WTaB2 (Pmmn, orthorhombic) was studied in r²SCAN, where its mean atomic volume equals 10.8 A^3/atom.
Within r²SCAN, cristobalite-type BPO4 is found to have a mean atomic volume of 10.5 A^3/atom. In experiments on BPO4 (I-4), the volume is 10.38 Å³/atom (diffraction).
Within r2SCAN+rVV10, AlBPN (R3m, rhombohedral) is found to have a mean atomic volume of 11.4 A^3/atom.
MoTeSe (Pnnm, orthorhombic) was studied in r²SCAN, where its mean atomic volume equals 24.4 A^3/atom.